Computed values

CuBeP (R-3m) | DFT-r2SCAN | unit-cell parameter a 3.759 angstrom | c-axis lattice parameter 18.40 angstrom | density 4.580 g/cm^3 | mean nearest-neighbor separation 2.261 angstrom
Sn4CGe3 (P-4m2) | AM05 | electronic DOS in a window of about ±0.2 eV centered on the Fermi energy 0.164 states/eV per atom
Ba3SSe2 (Immm) | DFT-PBEsol | calculated direct band gap 2.034 eV
NiPt2Co (P2/m) | DFT-r2SCAN | atomic volume 13.5 A^3/atom
ZnSrO2 (Cmcm) | SevenNet-0 (machine-learned potential) | heat of formation -2.11 eV atom⁻¹
PbCs2Cl6 (P-3m1) | DFT-PBEsol | atomic volume 31.3 A^3/atom [expt.: PbCs2Cl6 (Fm-3m): volume = 31.57 Å³/atom (diffraction)]
Rh2BaGeAs (I4mm), +1.5% (001) biaxial strain | DFT-r2SCAN | electronic DOS in a window of about ±0.2 eV centered on the Fermi energy 0.480 states/eV per atom | energy difference ΔE with respect to the unstrained lattice 4.892 meV per atom | average of the two in-plane principal stresses (tension taken as positive) 2.227 GPa
infinite-layer NiLaO2, (001) in-plane biaxial strain of -2.4%, no out-of-plane cell relaxation | DFT-PBEsol | min. optical phonon freq. at Γ (imag. as negative) 103.4 cm-1
RuNa2I6 (R-3) | r2SCAN+rVV10 | elastic tensor component C44 7.55 GPa | highest spin moment of any atom 1.496 Bohr magnetons | Poisson's ratio (Voigt–Reuss–Hill average) 0.285
GaTa4C2P (P-6m2) | DFT-PBEsol | elastic tensor component C33 337.0 GPa | elastic tensor component C44 187.2 GPa | Poisson's ratio (Voigt–Reuss–Hill average) 0.255 | polycrystalline longitudinal sound velocity 5.584 km s⁻¹ | polycrystalline transverse sound velocity 3.205 km s⁻¹ | θD^el 443.5 K
Ni3W (I4/mmm) | DFT-PBEsol (remark: without LO-TO splitting) | highest Γ-point phonon frequency 269 cm-1
MgSrO4 (C2) | vdW-DF2 | calculated direct band gap 3.006 eV